DFT results

## monoclinic Ge2 Mn1 Mo1 (space group P2₁)
MACE-MPA-0 (machine-learned potential) results
volume per atom: 14.9 Å3/atom

## YScAl2O6 (space group P-3m1)
PBEsol results
average electron effective mass: 0.42 m_e

## tetragonal hafnium dioxide
PBEsol results
computed band gap: 4.68 eV
experimental value: HfO2 (phase not stated): band gap 5.8 eV (approximate)

## MgCuO3 (space group R-3)
SevenNet-0 (machine-learned potential) results
volume per atom: 10.0 Å3/atom

## tetragonal Bi1 Cd4 O4 Y1 (space group P4/mmm)
PBE results
theoretical density: 7.092 g/cm3
average nearest-neighbor distance: 2.346 angstrom
lattice parameter a: 4.760 angstrom
lattice parameter c: 8.387 angstrom
mean distance between the bismuth site and the 8 closest atoms: 3.047 angstrom

## trigonal Cl2 Cs1 Rb1 (space group P3̄m1)
PBE results
computed band gap: 5.02 eV

## tetragonal silver zinc tin sulfide (Ag₂ZnSnS₄) (space group I4̄)
r2SCAN results
volume per atom: 23.0 Å3/atom

## Mg2Cd2HgS5 (space group R3m), -2.25% uniaxial strain along [0001], other dimensions held
PBEsol results
average nearest-neighbor distance: 2.465 angstrom
minimum first-shell coordination distance d_min of S: 2.418 angstrom
largest S–ligand distance in the first coordination shell: 2.525 angstrom

## trigonal Mo1 S3 Se1 W1 (space group P3m1), [0001] axis strained uniaxially by -4.5%
GFN1-xTB (tight binding) results
remark: doubtful: it relaxed to a cell whose proportions differ from the given one's by over 8%
volume per atom: 17.1 Å3/atom

## monoclinic Fe2 Ga1 Sb1 (space group P2₁), -2.4% biaxial strain parallel to (001)
PBE results
net magnetization: 0.60 μB/atom

## HfSiC2 (space group P3m1)
PBE results
volume per atom: 13.2 Å3/atom

## rock-salt silicon carbide, +1% biaxial strain parallel to (001)
r2SCAN results
mean density of states in a window of roughly ±0.2 eV centred on EF: 0.136 states/eV per atom

## PbZn4S5 (space group R3m)
HSE06 results
computed band gap: 1.44 eV

## cubic Ca2 H6 Os1 (space group Fm3̄m), +2% biaxial strain parallel to (110)
GW (G0W0@PBE) results
computed band gap: 4.16 eV

## monoclinic As1 Nb4 P3 (space group C2), under biaxial strain of +2% in the (010) plane, other dimensions fixed
PBEsol results
strain-induced change in total energy: 18.20 meV/atom
average in-plane stress (tensile positive): 9.074 GPa

## orthorhombic perovskite strontium zirconium oxide (space group Pnma), [010] axis strained uniaxially by -1.5%
PBEsol results
remark: doubtful
hole effective mass (harmonic mean over directions): 2.996 m_e

## BaMo2As2 (space group I4/mmm)
SevenNet-l3i5 (machine-learned potential) results
remark: doubtful: the cell is unstable against strain in DFT
elastic stiffness coefficient c11: 66.24 GPa
elastic stiffness coefficient c12: 91.15 GPa
elastic stiffness coefficient c13: 39.93 GPa
elastic stiffness coefficient c33: 59.21 GPa
elastic stiffness coefficient c44: 26.14 GPa

## rhombohedral C2 Hf1 W1 (space group R3̄m), [11̄00] axis strained uniaxially by -2%
MACE-MPA-0 (machine-learned potential) results
volume per atom: 11.1 Å3/atom

## orthorhombic Ge1 Pd1 Pt1 Si1 Ti2 (space group Pmm2)
PBE0 results
computed lowest direct bandgap: 2.002 eV

## tetragonal C1 Mo2 N3 Nb2 (space group I4/mmm), at 10 GPa
MACE-MPA-0 (machine-learned potential) results
volume per atom: 10.5 Å3/atom

## monoclinic Au3 Cu2 Pd2 Si3 (space group P2/m), [010] axis strained by +1.6%, remaining dimensions unchanged
PBEsol results
average nearest-neighbor distance: 2.466 angstrom
minimum first-shell coordination distance d_min of Cu: 2.376 angstrom
largest Cu–ligand distance in the first coordination shell: 2.882 angstrom

## tetragonal Hf3 O8 Sn1 (space group P4̄m2)
GW (G0W0@PBE) results
computed lowest direct bandgap: 4.058 eV

## rhombohedral Cl3 I3 K2 Se1 (space group R3m), at 2 GPa
HSE06@PBE results
computed band gap: 1.69 eV

## orthorhombic Pb4 S1 Se2 Te1 (space group Pmm2), -4.5% biaxial strain parallel to (001)
HSEsol results
computed band gap: 1.02 eV

## body-centered cubic aluminum
PBEsol results
remark: doubtful: the cell is unstable against strain in DFT
elastic stiffness coefficient c11: 50.78 GPa
elastic stiffness coefficient c12: 83.58 GPa
elastic stiffness coefficient c44: 44.98 GPa

## orthorhombic B4 Co2 Mo1 (space group Immm)
r2SCAN results
volume per atom: 8.1 Å3/atom
experimental value: volume 8.34 Å³/atom (diffraction)

## monoclinic Pb1 Se1 Sn1 Te1 (space group P2₁/m), -1.2% biaxial strain parallel to (100)
LDA results
average in-plane stress (tensile positive): -1.287 GPa

## rock-salt YAs (space group Fm-3m)
rSCAN results
volume per atom: 24.6 Å3/atom
experimental value: volume 24.21 Å³/atom (diffraction)

## fcc yttrium
PBEsol results
B0: 42 GPa
experimental value: Y (P63/mmc): bulk modulus 41.3 GPa (275 K)

## trigonal Pb1 Pd1 Pt1 Sb1 (space group P3m1)
PBE results
mean density of states in a window of roughly ±0.2 eV centred on EF: 0.480 states/eV per atom
average electron speed at the Fermi level: 7.354 10⁵ m/s

## hexagonal diplatinum silicide (Pt₂Si) (space group P6₃/mmc), at 3 GPa
PBEsol results
volume per atom: 14.4 Å3/atom
experimental value: Pt2Si (I4/mmm) at ambient pressure: volume 15.49 Å³/atom (diffraction)

## tetragonal Al1 La2 O6 Sc1 (space group P4/mmm)
PBEsol results
average electron effective mass: 0.57 m_e